Computed values

Q: What does r2SCAN give for CuZr [Cm, monoclinic]?
A: The density of electronic states g(E) within roughly 0.2 eV on either side of the Fermi level is 0.884 states/eV per atom.

Q: What does HSEsol give for Al₃GaO₈Zn₂ [R3̄m, rhombohedral]?
A: The computed energy band gap is 5.38 eV.

Task: estimate the PBE0 result for tetragonal CuI.
Answer: computed lowest direct band-gap energy E_dir 3.473 eV
In experiments on CuI (F-43m), the band gap is 2.95 eV.

Q: What does PBE+D3(BJ) give for Ga₂SeTe [P3m1, trigonal]?
A: The cell parameter a is 3.937 Å, the lattice parameter c is 32.40 Å, the ρ is 5.283 g/cm³, the avg. NN distance r_NN is 2.517 Å, the shortest center-to-vertex distance in the Ga coordination polyhedron is 2.439 Å and the longest Ga–neighbour distance in the first coordination sphere is 2.642 Å.

Q: What does MACE-MPA-0 (machine-learned potential) give for wurtzite GaAs [P63mc]?
A: The bulk elastic modulus is 66 GPa.
In the lab, GaAs (cubic, F-43m) shows a bulk modulus of 75 GPa.

Task: estimate the RPBE result for CrN₄Nb₃ [Imm2, orthorhombic] (biaxial ε_∥ = -1.5%, (010) plane) (remark: doubtful: it includes the strain energy of another functional's geometry).
Answer: E_strained − E_unstrained 28.80 meV per atom

Task: estimate the LDA result for BiSSbTe₂ [R3m, rhombohedral].
Answer: formation enthalpy -0.20 eV atom⁻¹

Task: estimate the WC result for C54 TiSi2 [Fddd] (at 1.5 GPa).
Answer: density of electronic states g(E) within roughly 0.2 eV on either side of the Fermi level 0.361 states/eV per atom

Task: estimate the MACE-MPA-0 (machine-learned potential) result for wurtzite InN [P6₃mc, hexagonal] (biaxial ε_∥ = -2.4%, (112̄0) plane).
Answer: softest optical mode frequency at q = 0 (negative if unstable) 88.61 cm-1

Task: estimate the PET-OMat-S (machine-learned potential) result for Si₅Sn₃ [Cmm2, orthorhombic] (under uniaxial strain of -1% in the [100] direction).
Answer: cell volume per atom 25.5 Å^3/atom

Task: estimate the PBEsol result for AlCu₂InTe₄ [I4̄, tetragonal].
Answer: computed lowest direct band-gap energy E_dir 0.557 eV

Task: estimate the SCAN result for cubic O₂Zr.
Answer: m_e* 0.83 m_0

Q: What does LDA give for Cd₂O₅SnZn [P3m1, trigonal] (remark: doubtful: it includes the strain energy of another functional's geometry)?
A: The formation enthalpy is -1.40 eV atom⁻¹.

Task: estimate the PBE+D3 result for C₅Si₃ [P4̄3m, cubic].
Answer: computed lowest direct band-gap energy E_dir 1.483 eV

Q: What does SevenNet-l3i5 (machine-learned potential) give for CoCu₃Pt₃ [Imm2, orthorhombic] (remark: without LO-TO splitting)?
A: The highest Γ-point phonon frequency is 240 cm-1.

Q: What does PBEsol give for Al₆AuLa₂Pt [Cm, monoclinic] (remark: doubtful)?
A: The density of electronic states g(E) within roughly 0.2 eV on either side of the Fermi level is 0.368 states/eV per atom.

Task: estimate the PBEsol result for CuSrH3 [Pm-3m].
Answer: ρ 5.027 g/cm³, avg. NN distance r_NN 2.007 Å, cell parameter a 3.707 Å and mean Cu-site bond distance (CN = 6) 1.853 Å

Q: What does LDA give for ClF₆K₂Pb [Fm3̄m, cubic] (at 2 GPa)?
A: The density of electronic states g(E) within roughly 0.2 eV on either side of the Fermi level is 0.740 states/eV per atom.

Q: What does PET-MAD-S 1.6 (machine-learned potential) give for GeO₄Sn [P2₁/c, monoclinic] (biaxial ε_∥ = -0.8%, (001) plane) (remark: without LO-TO splitting)?
A: The highest Γ-point phonon frequency is 814 cm-1.

Task: estimate the PBEsol result for zinc-blende CdSe (+1.5% shear, axes [001] and [110]).
Answer: E_strained − E_unstrained 0.444 meV per atom and τ 0.335 GPa

Task: estimate the HSE06@PBE result for layered hexagonal AlN (biaxial ε_∥ = +0.75%, (101̄0) plane).
Answer: computed energy band gap 4.43 eV
Experiment gives unstrained AlN (phase not stated) a band gap of 6.2 eV (298 K, second group's measurement, ±0.1 eV, optical absorption).

Q: What does PBEsol give for PbBi5 [P-62m] (at 6 GPa)?
A: The cell volume per atom is 27.6 Å^3/atom.

Q: What does SCAN give for CsBiMo2O8 [P-3m1]?
A: The cell volume per atom is 21.8 Å^3/atom.

Q: What does r2SCAN give for B2 MoW?
A: The cell volume per atom is 15.8 Å^3/atom.

Q: What does PBEsol give for In2S2Te [I41md]?
A: The cell volume per atom is 30.8 Å^3/atom.

Task: estimate the r2SCAN result for NbO₆PbSnZr [Imm2, orthorhombic] (under uniaxial strain of +1.5% in the [100] direction).
Answer: longest Sn–neighbour distance in the first coordination sphere 2.381 Å and mean strain normal to the load axis -0.582 %

Q: What does PET-OMAD-S (machine-learned potential) give for AsIn₂P [P4̄m2, tetragonal] (at 1 GPa)?
A: The cell volume per atom is 26.4 Å^3/atom.

Task: estimate the PET-OMAD-S (machine-learned potential) result for CdCl₂ [Pnnm, orthorhombic].
Answer: Hill shear modulus 14.08 GPa, modulus of elasticity (Hill average) 37.26 GPa, Poisson's ratio ν_H in the Hill approximation 0.323, longitudinal sound velocity v_l (polycrystalline) 3.598 km/s, polycrystalline shear wave velocity 1.841 km/s and Debye temperature from elastic wave velocities 211.7 K

Q: What does RPBE+D3+SOC give for Al₂AsP [P4̄m2, tetragonal]?
A: The cell volume per atom is 21.8 Å^3/atom.

Q: What does PET-OMat-S (machine-learned potential) give for Li₂Mn₃NbO₈ [C2/m, monoclinic]?
A: The softest optical mode frequency at q = 0 (negative if unstable) is -195.7 cm-1.

Task: estimate the PBE result for B2 NiAl [Pm-3m] (-0.75% biaxial strain in the (111) plane).
Answer: cell volume per atom 12.0 Å^3/atom
As measured, unstrained NiAl (Pm-3m) has a volume of 11.96 Å³/atom (diffraction).

Task: estimate the PET-OMat-S (machine-learned potential) result for CoFe₈Mn₃ [R32, rhombohedral].
Answer: Hill shear modulus 124.8 GPa, modulus of elasticity (Hill average) 302.5 GPa, elastic constant C11 356.2 GPa, elastic constant C12 101.4 GPa, elastic constant C13 72.71 GPa and elastic constant C33 371.4 GPa